## scheelite-type SrMoO4 in I41/a
PBEsol results
remark: without LO-TO splitting
highest zone-center phonon frequency: 881 cm-1
lab value: highest zone-centre phonon 887 cm⁻¹ (powder, Raman)

## titanium orthosilicate in F-43m
LDA results
remark: without LO-TO splitting
highest zone-center phonon frequency: 1093 cm-1

## ZrO2 in P42/nmc, +3% biaxial strain in the (001) plane
PBEsol results
remark: without LO-TO splitting
highest zone-center phonon frequency: 622 cm-1
lab value: unstrained ZrO2 (tetragonal, P42/nmc): highest zone-centre phonon 648 cm⁻¹ (powder, Raman spectroscopy)

## fluorite-type AuGa2, -2.4% uniaxial strain along [001]
r2SCAN results
remark: without LO-TO splitting
highest zone-center phonon frequency: 152 cm-1